{"compound": "CrO2", "space_group": "R3m", "method": "LDA", "cell volume per atom [Å3/atom]": 8.9, "lab value": "CrO2 (P42/mnm): volume 9.50 Å³/atom (diffraction)"}
{"compound": "Mg4STe3", "space_group": "R3m", "method": "PBEsol", "cell volume per atom [Å3/atom]": 30.4}